{"compound": "Gd3AlO6", "space_group": "Cmc21, #36", "method": "PBEsol ΔSCF, scaled to measurement", "Ce³⁺ 4f→5d_1 excitation energy [eV]": 3.08, "photon energy of Ce(III) 5d-4f luminescence [eV]": 2.57}
{"compound": "Ba2Mg(BO3)2", "space_group": "R-3m, #166", "method": "r2SCAN+U ΔSCF, scaled to measurement", "Ce³⁺ 4f→5d_1 excitation energy [eV]": 4.14, "photon energy of Ce(III) 5d-4f luminescence [eV]": 3.39}
{"compound": "LaLuO3", "space_group": "Pnma", "method": "PBEsol ΔSCF, scaled to measurement", "Ce³⁺ 4f→5d_1 excitation energy [eV]": 3.90, "photon energy of Ce(III) 5d-4f luminescence [eV]": 3.49}